CaCu5 in P6/mmm, No. 191; LAK; density of states within about 0.2 eV of the Fermi level: 0.410 states/eV per atom
AgAuCl2 in R-3m, No. 166; DFT-PBEsol; lowest optical phonon at the zone centre (negative if imaginary): -110.7 cm⁻¹
SrCaSn2O6 in Pmma, No. 51, Pmma configuration, 67% heteroatomic pairs; MACE-MPA-0 (machine-learned potential); highest zone-centre vibration of the computed cell: 702.6 cm⁻¹; energy relative to the Imm2 order: 4.643 meV/atom
AgAuSn8 in C222, No. 21, same cell size and shape as NiAuSn8; DFT-PBEsol; mean distance to the nearest neighbour: 2.808 Å; mean distance from the Ag site to its 8 nearest neighbours: 2.831 Å
ThZr2O6 in P-31m, No. 162; DFT-r2SCAN; highest zone-centre vibration of the computed cell: 693.0 cm⁻¹
Mo4Se4TeS3 in Cm, No. 8, +2% [100] uniaxial strain; PBE+D3(BJ) (remark: doubtful); mean electron mass: 0.59 electron masses
Ca2TiSnO6 in P4/mmm, No. 123; DFT-PBE; calculated band gap: 2.89 eV
NiCu in C2/m, No. 12; DFT (LDA); density of states within about 0.2 eV of the Fermi level: 1.082 states/eV per atom; mean Fermi velocity: 2.342 10⁵ m/s; spin polarisation near the Fermi level: -33.22 %; largest spin moment on one atom: 0.172 μB
Ti2N2O in Cmc21, No. 36; DFT-PBEsol; calculated band gap: 2.12 eV
TiO2 in P3221, No. 154; DFT-PBEsol; volume: 19.8 Å³ per atom [measured: TiO2 (P42/mnm): volume = 10.39 Å³/atom (300 K, diffraction)]
VReS4, two-dimensional structure, biaxial strain ε∥ = +1%; DFT-PBEsol; hole mass (harmonic mean over directions): 3.480 m_e; energy relative to the unstrained cell: 2.466 meV/atom; mean in-plane stress, positive in tension: 1.631 N/m
ZrTi3S8 in C222, No. 21, -1% (001) biaxial strain; DFT (LDA); density of states within about 0.4 eV of the Fermi level: 0.264 states/eV per atom
Dy2CoPtO6 in P21/c, No. 14; PBE+U; energy of formation: -2.60 eV per atom
Li2TaVO6 in R3, No. 146; DFT-PBE; lowest optical phonon at the zone centre (negative if imaginary): 150.2 cm⁻¹
LaPd2Ga3 in P6/mmm, +1.2% biaxial strain in the (10-10) plane; DFT-PBE; volume: 19.2 Å³ per atom [measured: unstrained LaPd2Ga3 (P6/mmm): volume = 18.29 Å³/atom (diffraction)]
Ta5VC6 in Pmmm; r2SCAN+rVV10; density of states within about 0.4 eV of the Fermi level: 0.383 states/eV per atom